DFT results

rigid-ion Morse (force field) predicts that Mg2SnSiO6 (R3) has an arithmetic mean of the Voigt and Reuss shear moduli of 74.30 GPa, an aggregate Young's modulus Y (VRH) of 193.5 GPa, a second-order elastic constant C11 of 328.6 GPa, a second-order elastic constant C12 of 140.4 GPa, a second-order elastic constant C13 of 76.68 GPa and a second-order elastic constant C33 of 252.6 GPa. PET-OMAD-S (machine-learned potential) predicts that HfV3Si8 (Amm2) has an arithmetic mean of the Voigt and Reuss shear moduli of 86.63 GPa, an aggregate Young's modulus Y (VRH) of 218.1 GPa, a Hill-averaged Poisson ratio of 0.259, a polycrystalline longitudinal elastic wave velocity vl of 6.842 km/s, a speed of sound (shear waves, polycrystal) of 3.901 km/s and an elastic Debye temperature θD of 541.9 K. MACE-MPA-0 (machine-learned potential) predicts that CsSr2AsCl2 (P-6m2) has an arithmetic mean of the Voigt and Reuss shear moduli of 9.94 GPa, an aggregate Young's modulus Y (VRH) of 25.32 GPa, a second-order elastic constant C11 of 39.70 GPa, a second-order elastic constant C12 of 18.86 GPa, a second-order elastic constant C13 of 6.41 GPa and a second-order elastic constant C33 of 30.13 GPa. PET-MAD-S 1.6 (machine-learned potential) predicts that YSc3AlN5 (R3m) has an arithmetic mean of the Voigt and Reuss shear moduli of 142.2 GPa, an aggregate Young's modulus Y (VRH) of 342.6 GPa, a second-order elastic constant C11 of 384.0 GPa, a second-order elastic constant C12 of 111.7 GPa, a second-order elastic constant C13 of 79.88 GPa and a second-order elastic constant C33 of 427.2 GPa. Stillinger-Weber (force field) predicts that Cd2Zn2S3Se (P3m1) has an arithmetic mean of the Voigt and Reuss shear moduli of 36.61 GPa, an aggregate Young's modulus Y (VRH) of 94.28 GPa, a second-order elastic constant C11 of 125.5 GPa, a second-order elastic constant C12 of 50.13 GPa, a second-order elastic constant C13 of 45.71 GPa and a second-order elastic constant C33 of 131.6 GPa. PET-OMat-S (machine-learned potential) gives NbIrAl2 (I-4m2) an arithmetic mean of the Voigt and Reuss shear moduli of 53.44 GPa, an aggregate Young's modulus Y (VRH) of 145.2 GPa, a second-order elastic constant C11 of 213.7 GPa, a second-order elastic constant C12 of 180.5 GPa, a second-order elastic constant C13 of 125.5 GPa and a second-order elastic constant C33 of 248.8 GPa. PET-OMat-S (machine-learned potential) gives CdZnSe2 (P3m1) an arithmetic mean of the Voigt and Reuss shear moduli of 19.17 GPa, an aggregate Young's modulus Y (VRH) of 50.81 GPa, a second-order elastic constant C11 of 72.51 GPa, a second-order elastic constant C12 of 37.07 GPa, a second-order elastic constant C13 of 31.75 GPa and a second-order elastic constant C33 of 91.29 GPa. LDA predicts that ScGaN2 (P4/mmm) (lattice fixed to that of ScInN2) has an arithmetic mean of the Voigt and Reuss shear moduli of 90.89 GPa, an aggregate Young's modulus Y (VRH) of 217.0 GPa, a second-order elastic constant C11 of 295.4 GPa, a second-order elastic constant C12 of -21.59 GPa, a second-order elastic constant C13 of 88.22 GPa and a second-order elastic constant C33 of 163.2 GPa. PBEsol gives InGaAlP3 (P3m1) (lattice fixed to that of InGaAlAs3) an arithmetic mean of the Voigt and Reuss shear moduli of 38.44 GPa, an aggregate Young's modulus Y (VRH) of 89.80 GPa, a second-order elastic constant C11 of 99.75 GPa, a second-order elastic constant C12 of 19.66 GPa and a second-order elastic constant C13 of 13.89 GPa. LDA predicts that In2TeSe (R3m) (remark: doubtful) has an arithmetic mean of the Voigt and Reuss shear moduli of 14.33 GPa, an aggregate Young's modulus Y (VRH) of 36.68 GPa, a second-order elastic constant C11 of 63.54 GPa, a second-order elastic constant C12 of 20.42 GPa, a second-order elastic constant C13 of 15.50 GPa and a second-order elastic constant C33 of 33.55 GPa. SevenNet-l3i5 (machine-learned potential) gives Cd6S3Se2Te (P3m1) an arithmetic mean of the Voigt and Reuss shear moduli of 13.86 GPa, an aggregate Young's modulus Y (VRH) of 37.81 GPa, a second-order elastic constant C11 of 64.71 GPa, a second-order elastic constant C12 of 39.23 GPa, a second-order elastic constant C13 of 33.22 GPa and a second-order elastic constant C33 of 75.59 GPa. MACE-MPA-0+D3(BJ) (machine-learned potential) gives Cu2InGaO4 (P-3m1) an arithmetic mean of the Voigt and Reuss shear moduli of 42.45 GPa, an aggregate Young's modulus Y (VRH) of 115.1 GPa, a second-order elastic constant C11 of 176.7 GPa, a second-order elastic constant C12 of 82.00 GPa, a second-order elastic constant C13 of 94.38 GPa and a second-order elastic constant C33 of 360.4 GPa. PBE gives PbSn3S4 (R-3m) an arithmetic mean of the Voigt and Reuss shear moduli of 31.86 GPa, an aggregate Young's modulus Y (VRH) of 79.72 GPa, a second-order elastic constant C11 of 93.50 GPa, a second-order elastic constant C12 of 27.54 GPa, a second-order elastic constant C13 of 39.21 GPa and a second-order elastic constant C33 of 81.76 GPa. PET-OMat-S (machine-learned potential) gives AuCoIn2Sn6 (C2) an arithmetic mean of the Voigt and Reuss shear moduli of 20.69 GPa, an aggregate Young's modulus Y (VRH) of 54.73 GPa, a Hill-averaged Poisson ratio of 0.323, a polycrystalline longitudinal elastic wave velocity vl of 3.110 km/s, a speed of sound (shear waves, polycrystal) of 1.592 km/s and an elastic Debye temperature θD of 183.2 K. GFN1-xTB (tight binding) predicts that GaP (Fm-3m) (lattice fixed to that of InP) has an arithmetic mean of the Voigt and Reuss shear moduli of 29.28 GPa, an aggregate Young's modulus Y (VRH) of 75.25 GPa, a second-order elastic constant C11 of 97.42 GPa, a second-order elastic constant C12 of 38.89 GPa and a second-order elastic constant C44 of 29.28 GPa. Experimentally, unstrained GaP (F-43m) has a shear modulus of 56.5 GPa and a Young's modulus of 142 GPa. SevenNet-l3i5 (machine-learned potential) predicts that Pb2SnNbO6 (P4/mmm) has an arithmetic mean of the Voigt and Reuss shear moduli of 57.46 GPa, an aggregate Young's modulus Y (VRH) of 151.1 GPa, a second-order elastic constant C11 of 211.6 GPa, a second-order elastic constant C12 of 115.1 GPa, a second-order elastic constant C13 of 77.37 GPa and a second-order elastic constant C33 of 257.6 GPa. r2SCAN+D3(BJ) gives AlN (P63/mmc) an arithmetic mean of the Voigt and Reuss shear moduli of 203.3 GPa, an aggregate Young's modulus Y (VRH) of 486.8 GPa and a ΔE relative to the WZ phase of 324.9 meV/atom. When AlN (P63mc) is measured, the shear modulus is 130 GPa (polycrystal, ultrasonic) and the Young's modulus is 345 GPa (bulk value). PET-OMAD-S (machine-learned potential) predicts that GeBiInTe4 (P2) has an arithmetic mean of the Voigt and Reuss shear moduli of 13.09 GPa and an aggregate Young's modulus Y (VRH) of 33.68 GPa. MACE-MPA-0 (machine-learned potential) predicts that YSc2Al2N5 (R3m) has an arithmetic mean of the Voigt and Reuss shear moduli of 121.2 GPa, an aggregate Young's modulus Y (VRH) of 301.9 GPa, a second-order elastic constant C11 of 379.3 GPa, a second-order elastic constant C12 of 132.5 GPa, a second-order elastic constant C13 of 85.53 GPa and a second-order elastic constant C33 of 413.6 GPa. PET-OMat-S (machine-learned potential) predicts that Ru4GeSi3 (R3) has an arithmetic mean of the Voigt and Reuss shear moduli of 82.77 GPa, an aggregate Young's modulus Y (VRH) of 216.3 GPa, a second-order elastic constant C11 of 319.9 GPa, a second-order elastic constant C12 of 133.0 GPa, a second-order elastic constant C13 of 109.7 GPa and a second-order elastic constant C33 of 335.0 GPa. GFN1-xTB (tight binding) predicts that Al4P3As (Amm2) has an arithmetic mean of the Voigt and Reuss shear moduli of 35.65 GPa, an aggregate Young's modulus Y (VRH) of 91.39 GPa, a Hill-averaged Poisson ratio of 0.282, an estimated Vickers hardness (empirical correlation) of 5.383 GPa, a polycrystalline longitudinal elastic wave velocity vl of 6.628 km/s and a speed of sound (shear waves, polycrystal) of 3.652 km/s. PET-OMat-S (machine-learned potential) predicts that Ru3PtPdNi (Pmm2) has an arithmetic mean of the Voigt and Reuss shear moduli of 120.2 GPa, an aggregate Young's modulus Y (VRH) of 309.9 GPa, a Hill-averaged Poisson ratio of 0.288, a polycrystalline longitudinal elastic wave velocity vl of 5.526 km/s, a speed of sound (shear waves, polycrystal) of 3.014 km/s and an elastic Debye temperature θD of 416.6 K. SevenNet-l3i5 (machine-learned potential) gives Ba2TiRuO6 (P4/mmm) an arithmetic mean of the Voigt and Reuss shear moduli of 82.24 GPa, an aggregate Young's modulus Y (VRH) of 209.9 GPa, a relative energy vs. the Fm-3m polymorph of 19.71 meV/atom, a Hill-averaged Poisson ratio of 0.276, a polycrystalline longitudinal elastic wave velocity vl of 6.388 km/s and a speed of sound (shear waves, polycrystal) of 3.553 km/s. PET-OMat-S (machine-learned potential) gives LiRuGa2 (Fm-3m) an arithmetic mean of the Voigt and Reuss shear moduli of 39.11 GPa, an aggregate Young's modulus Y (VRH) of 104.9 GPa, a second-order elastic constant C11 of 126.7 GPa, a second-order elastic constant C12 of 101.8 GPa, a second-order elastic constant C44 of 79.89 GPa and a Hill-averaged Poisson ratio of 0.341.